Calculated properties

DFT (r2SCAN) run on Rh2SmSi2 in #139, H interstitial (remark: 4f moments left out) finished: binding energy Eb of one inserted H atom = -0.48 eV, V(host + one H atom) − V(host) = 1.9 Å^3, total magnetic moment of the cell with one extra H atom relative to the pristine cell = 0.00 Bohr magnetons
r2SCAN+rVV10 run on MgBiAsTe4 in #11 finished: volume = 31.6 Å3/atom
r2SCAN+rVV10 run on GdOI in Pmmn finished: calculated ΔE (lowest direct gap − fundamental gap, free-standing 1L) = 0.13 eV, ionisation energy of a free-standing layer = 6.58 eV, vacuum-level shift from one side of a freestanding layer to the other = 0.00 eV, calculated Eg(monolayer) − Eg(bulk) = 0.01 eV, net magnetic moment per unit area of a freestanding monolayer = 0 μB per nm²
DFT-PBE run on NiAs-type PtSb finished: volume = 21.5 Å3/atom [experimental value: volume 20.10 Å³/atom (diffraction)]